DFT results

At the WC level, CoNi3Ge2Si2 in Pm (remark: doubtful: it includes the strain energy of another functional's geometry) shows an energy of formation of -0.45 eV per atom. According to PET-OMat-S (machine-learned potential), SiGe5N8 in Pm (biaxial ε∥ = -1.5%, (001) plane) has a volume of 12.1 Å³ per atom. According to r2SCAN, ThSi2 in Fm-3m has a volume of 26.4 Å³ per atom. As measured, ThSi2 (P6/mmm) has a volume of 19.35 Å³/atom (diffraction). At the HSE06@PBE level, Zn2PI in P3m1 shows a calculated band gap of 1.73 eV. At the PBE+D3(BJ) level, Al4TeSeS2 in P3m1 shows an elastic constant C13 of 10.13 GPa, an elastic constant C33 of 35.21 GPa and an elastic constant C44 of 9.57 GPa. At the GFN1-xTB (tight binding) level, SiGe in Pmm2 (remark: without LO-TO splitting) shows a top optical phonon of 426 cm⁻¹. In experiments on Si0.5Ge0.5 (diamond-type random alloy, Fd-3m), the highest zone-centre phonon is 490 cm⁻¹ (film, 300 K, Raman scattering). According to SevenNet-l3i5 (machine-learned potential), CdZn3S2Se2 in P3m1 (-2.4% biaxial strain in the (0001) plane) has a volume of 22.6 Å³ per atom. At the EAM (force field) level, L12 TiCo3 shows a lowest optical phonon at the zone centre (negative if imaginary) of 175.6 cm⁻¹. According to PBEsol, SnGeO4 in Cmmm (under uniaxial strain of -3% in the [001] direction) has a longest distance from Sn to its first shell of neighbours of 2.092 Å and a mean transverse strain of 1.066 %. At the PBEsol level, FeCdIn8 in C222 (applied [010]–[100] shear of +3.6%) shows a net moment of 0.17 μB per atom. At the PBE level, HfZr3Se8 in Pmmm shows a volume of 23.6 Å³ per atom. According to LDA, Fe3Cu in Cmmm has a density of states within about 0.2 eV of the Fermi level of 1.193 states/eV per atom, a spin polarisation near the Fermi level of 5.08 % and a largest spin moment on one atom of 1.938 μB.